Calculated properties

Crystal; Space group; System; Functional; Remark; Result; lab value
CsPbIrH6; P3m1; -; MN15-L; -; hole mass (harmonic mean over directions) 3.995 m_e; -
Y2HfNiCu2Al3; Amm2; -; HSE06; -; volume 18.0 Å³ per atom; -
InGa3N2As2; R3m; -; PET-OMat-S (machine-learned potential); without LO-TO splitting; highest zone-center phonon 516 cm⁻¹; -
HfZr5As8; I-4; -; r²SCAN+SOC; -; volume 19.4 Å³ per atom; -
beta-cristobalite silicon(IV) oxide; I-42d; -; MS-B86bl; -; volume 15.8 Å³ per atom; SiO2 (P3121): volume = 12.58 Å³/atom (diffraction)
TlSe-type InGaTe2; -; +2% (110) biaxial strain; HISS; -; volume 31.5 Å³ per atom; -
KBeSb; P63/mmc; -; DD-r²SCANH; -; theoretical band gap 1.59 eV; -
L12 Ni3Pd; -; -; LAK; -; "density of states within about 0.2 eV of the Fermi level 1.176 states/eV per atom; mean Fermi velocity 2.825 10⁵ m/s; spin polarisation near the Fermi level -75.17 %; largest spin moment on one atom 0.989 μB"; -
cadmium carbodiimide; R-3m; -; evGW0@r²SCAN; -; theoretical band gap 4.07 eV; -
AgCaYF6; P3; -; PET-MAD-S 1.6 (machine-learned potential); -; volume 12.6 Å³ per atom; -
Ba2ScTiO6; Fm-3m; -; SevenNet-l3i5 (machine-learned potential); -; formation energy -2.97 eV per atom; -
MgZn2Cd3Se3Te3; Cm; -; PET-MAD-S 1.6 (machine-learned potential); -; formation energy -0.74 eV per atom; -